[r²SCAN] Ca3Si2P4 in P21/c: rms vibrational amplitude of P in the a direction at 298 K = 0.083 Å, b-axis RMS displacement of P at 298 K = 0.087 Å, rms thermal displacement of P atoms parallel to c at 298 K = 0.084 Å
[HSE06+SOC] KIn3Cr2O8(OH)6 in R-3m, electrons (remark: The electrons are so heavy that they may hop rather than move in bands, which the calculation assumes): Seebeck coefficient at 300 K and a carrier concentration of 1e+18 cm⁻³ = -764 uV/K, Seebeck coefficient at 300 K and a carrier concentration of 1e+19 cm⁻³ = -565 uV/K, Seebeck coefficient at 300 K and a carrier concentration of 1e+20 cm⁻³ = -367 uV/K, Seebeck coefficient at 300 K and a carrier concentration of 1e+21 cm⁻³ = -168 uV/K
[HSE] MgCd2Se2S in Cmc21, inner-shell 3d5/2 electrons of Se atoms: BE relative to the VBM = 51.97 eV
[r2SCAN+rVV10] β-WCl6 (remark: without LO-TO splitting): top zone-centre optical mode = 410 cm^-1 [measured: WCl6 (R-3): highest zone-centre phonon 409 cm⁻¹ (powder, 295 K, FT-Raman)]
[r²SCAN] CaGeIrO6 in P-31c (remark: without LO-TO splitting): top zone-centre optical mode = 730 cm^-1
[r²SCAN] BaSi(BO3)2 in R-3, at 600 K: median group velocity of heat-carrying phonons along the direction of lowest thermal conductivity = 2.6 km/s, median relaxation time of heat-carrying phonons along the lowest-κ direction = 6.9 ps
[r²SCAN] hawleyite (CdS), T = 300 K: frequency ω at which the normalized cumulative κ_L reaches 50% = 37 cm^-1, frequency ω at which the normalized cumulative κ_L reaches 90% = 71 cm^-1
[r²SCAN] quadruple perovskite CaCu3Ru4O12 (remark: may be too low, without LO-TO splitting): ω_max = 634 cm^-1
[r2SCAN+rVV10] β-PbO in Pbcm: average phonon frequency of the Pb atoms = 90 cm^-1, average phonon frequency of the O atoms = 341 cm^-1
[r2SCAN+SOC] CdC2H3PO3·H2O in Pmn21, holes: Seebeck coefficient at 300 K and a carrier concentration of 1e+18 cm⁻³ = 635 uV/K, Seebeck coefficient at 300 K and a carrier concentration of 1e+19 cm⁻³ = 437 uV/K, Seebeck coefficient at 300 K and a carrier concentration of 1e+20 cm⁻³ = 242 uV/K, Seebeck coefficient at 300 K and a carrier concentration of 1e+21 cm⁻³ = 77 uV/K
[r2SCAN+rVV10] Sr3In2As4 in Pnnm, at 600 K: lattice thermal conductivity = 1.1 W/mK, lattice contribution to thermal conductivity in the isotopically pure limit = 1.1 W/mK, lattice thermal conductivity at a grain size of 100 nm = 0.91 W/mK, phonon thermal diffusivity D_ph = 0.77 mm²/s, isochoric heat capacity Cv = 1.44 MJ/(m³ K), heat-capacity-weighted mean anharmonic linewidth relative to frequency (%) = 3.4
[r²SCAN] ZnGa2GeN4 in I-42m (remark: signs depend on the cell's orientation): piezoelectric modulus e14 = -0.38 C/m2, piezoelectric modulus e36 = -0.35 C/m2
[HSE06+SOC] MgPt3O6 in Cmmm, electron carriers: Seebeck coefficient at 900 K and a carrier concentration of 1e+18 cm⁻³ = -332 uV/K, Seebeck coefficient at 900 K and a carrier concentration of 1e+19 cm⁻³ = -600 uV/K, Seebeck coefficient at 900 K and a carrier concentration of 1e+20 cm⁻³ = -410 uV/K, Seebeck coefficient at 900 K and a carrier concentration of 1e+21 cm⁻³ = -216 uV/K
[HSE] LiAlSi in F-43m: electronic part of the relative permittivity (ε_el) = 13.0, refractive index = 3.61, linear birefringence = 0.000, R (below E_g) = 0.320, electronic part of the polarisability (α_el) = 9.89 Å³ per formula unit
[HSE06+SOC] YO(OH) in P21/m, holes: Seebeck coefficient at 600 K and a carrier concentration of 1e+18 cm⁻³ = 685 uV/K, Seebeck coefficient at 600 K and a carrier concentration of 1e+19 cm⁻³ = 487 uV/K, Seebeck coefficient at 600 K and a carrier concentration of 1e+20 cm⁻³ = 291 uV/K, Seebeck coefficient at 600 K and a carrier concentration of 1e+21 cm⁻³ = 116 uV/K
[r²SCAN] La3BiO7 in Cmcm: ε_s = 22
[r2SCAN+rVV10] BaSrMgSb2 in Cmc21, T = 600 K: phonon thermal conductivity in the a direction inside one 100 nm grain = 1.0 W/mK, lattice thermal conductivity along the b axis within a single 100 nm grain = 0.63 W/mK, grain-interior phonon thermal conductivity parallel to c at 100 nm grain size = 0.74 W/mK
[r²SCAN] La2OSeF2 in P63/m, T = 300 K: lattice thermal conductivity = 3.0 W/mK, lattice contribution to thermal conductivity in the isotopically pure limit = 3.0 W/mK, lattice thermal conductivity at a grain size of 100 nm = 2.3 W/mK, phonon thermal diffusivity D_ph = 1.5 mm²/s, isochoric heat capacity Cv = 1.97 MJ/(m³ K), heat-capacity-weighted mean anharmonic linewidth relative to frequency (%) = 1.9
[r2SCAN and r2SCAN+rVV10] Sb2Se2S in R3m: electronic part of the relative permittivity (ε_el) = 19.8, ionic dielectric constant ε_ion = 143, refractive index = 4.45, linear birefringence = 1.324, R (below E_g) = 0.400, electronic part of the polarisability (α_el) = 27.0 Å³ per formula unit
[r²SCAN] triclinic CuWO4, inner-shell 4f electrons of W atoms, reference: tungsten, in space group 229: BE relative to the VBM = 33.25 eV, binding energy shift ΔE_B = 1.85 eV, initial-state component of the XPS chemical shift = 0.66 eV, final-state contribution to the core-level shift = 1.19 eV
[HSE06+SOC] GaSnF4 in C2/m, electrons: Seebeck coefficient at 600 K and a carrier concentration of 1e+18 cm⁻³ = -655 uV/K, Seebeck coefficient at 600 K and a carrier concentration of 1e+19 cm⁻³ = -458 uV/K, Seebeck coefficient at 600 K and a carrier concentration of 1e+20 cm⁻³ = -271 uV/K, Seebeck coefficient at 600 K and a carrier concentration of 1e+21 cm⁻³ = -115 uV/K
[r²SCAN] GaCr4Se8 in F-43m: rms atomic displacement of gallium per Cartesian direction at 0 K = 0.043 Å, rms atomic displacement of chromium per Cartesian direction at 0 K = 0.047 Å, rms atomic displacement of selenium per Cartesian direction at 0 K = 0.043 Å
[r²SCAN] SrAg2P4O12 in P4/nbm, P 2p core level, reference: CoP, in space group 62: BE relative to the VBM = 132.89 eV, binding energy shift ΔE_B = 3.39 eV, initial-state component of the XPS chemical shift = 0.68 eV, final-state contribution to the core-level shift = 2.71 eV
[r2SCAN+rVV10] InSnF3 in Cmc21 (remark: has imaginary modes): most negative vibrational frequency of the lattice = -81 cm^-1, ω_max = 439 cm^-1, frequency of the highest longitudinal optical (LO) mode at the Γ point = 439 cm^-1